Calculated properties

formula; symmetry; functional; result; measured
MnP-type NiSi; -; optB86b-vdW; "a-axis length 5.166 Å; unit-cell edge length b 3.353 Å; unit-cell edge length c 5.586 Å"; a = 5.182, b = 3.334, c = 5.619 Å (powder X-ray diffraction, on the paper's own axes)
hcp Co; No. 194; revTPSS; "a-axis length 2.455 Å; unit-cell edge length c 3.973 Å"; a = 2.5 Å
pyrochlore Y₂Ti₂O₇; -; rev-vdW-DF2; a-axis length 10.107 Å; a = 10.093 Å (pyrochlore, 273 K, regression of lattice parameter data, value at 0 C)
C15 HfCo₂; No. 227; DFT-PBE; a-axis length 6.883 Å; a = 6.908 Å (MgCu2 type)
orthorhombic perovskite SmScO₃; -; rVV10; "a-axis length 5.833 Å; unit-cell edge length b 8.033 Å; unit-cell edge length c 5.569 Å"; a = 5.759, b = 7.963, c = 5.528 Å (orthorhombic perovskite, Pnma setting, powder X-ray diffraction, on the paper's own axes)
LiIO3; P63; r²SCAN0; "a-axis length 5.449 Å; unit-cell edge length c 5.092 Å"; a = 5.481 Å
orthorhombic TlPbI₃; No. 63; PBE0; "a-axis length 4.675 Å; unit-cell edge length b 15.434 Å; unit-cell edge length c 11.884 Å"; a = 4.625, b = 14.885, c = 11.857 Å (diffraction, on the paper's own axes)
fluorite CaF₂; -; PBE+D3; a-axis length 5.469 Å; a = 5.463 Å
monoclinic GaCl₃; No. 12; optB88-vdW; "a-axis length 11.877 Å; unit-cell edge length b 6.830 Å; unit-cell edge length c 6.926 Å; β 125.20 deg"; -
melonite (NiTe₂); -; r²SCAN0; "a-axis length 3.890 Å; unit-cell edge length c 5.418 Å"; a = 3.843 Å (CdI2 type, X-ray powder diffraction)
senarmontite (Sb₂O₃); -; optB86b-vdW; a-axis length 11.137 Å; a = 11.16 Å (D6_1 (cubic), diffraction)
CsTa3O6(SeO3)2; P-3m1; DFT (LDA); "a-axis length 5.505 Å; unit-cell edge length c 10.253 Å"; a = 5.515, c = 10.571 Å (293 K, diffraction)
monoclinic InBr₃; No. 12; DFT-HSE06; "a-axis length 6.854 Å; unit-cell edge length b 11.868 Å; unit-cell edge length c 7.479 Å; β 105.41 deg"; a = 6.646, b = 11.641, c = 6.633 Å (diffraction, on the paper's own axes)
α-Cd₃P₂; No. 137; DFT-PBE; "a-axis length 8.864 Å; unit-cell edge length c 12.449 Å"; a = 8.754, c = 12.267 Å (diffraction)
alpha-AgGaO₂; -; optB86b-vdW; "a-axis length 3.006 Å; unit-cell edge length c 18.681 Å"; a = 2.991, c = 18.555 Å (3-layer polytype, powder XRD)
full-Heusler Co₂TiSn; -; r²SCAN+rVV10; a-axis length 6.037 Å; a = 6.072 Å (295 K, X-ray powder diffraction)
orthorhombic SrPbO₃; -; B3LYP; "a-axis length 6.060 Å; unit-cell edge length b 8.421 Å; unit-cell edge length c 5.918 Å"; a = 5.952 Å (14 K, powder XRD, on the paper's own axes)
Mg3Al2Si3O12; Ia-3d; PBE0; a-axis length 11.445 Å; a = 11.459 Å (pyrope)
downeyite (SeO₂); -; HSEsol; "a-axis length 8.316 Å; unit-cell edge length c 5.003 Å"; a = 8.335, c = 5.06 Å (173 K, diffraction)
monoclinic BaAl₄Se₇; No. 7; r²SCAN0; "a-axis length 7.667 Å; unit-cell edge length b 6.552 Å; unit-cell edge length c 14.800 Å; β 120.99 deg"; -
tetragonal TiAu₂; No. 139; RPBE; "a-axis length 3.490 Å; unit-cell edge length c 8.696 Å"; a = 3.43 Å
YbAs; Fm-3m; DFT-r2SCAN; a-axis length 5.799 Å; a = 5.698 Å (NaCl type)
rhombohedral NaYbS₂; No. 166; revTPSS; "a-axis length 3.935 Å; unit-cell edge length c 19.786 Å"; a = 3.902, c = 19.91 Å (α-NaFeO2 type, X-ray diffraction)
zinc-blende BeSe; F-43m; LAK; a-axis length 5.199 Å; a = 5.139 Å (sphalerite, 298 K)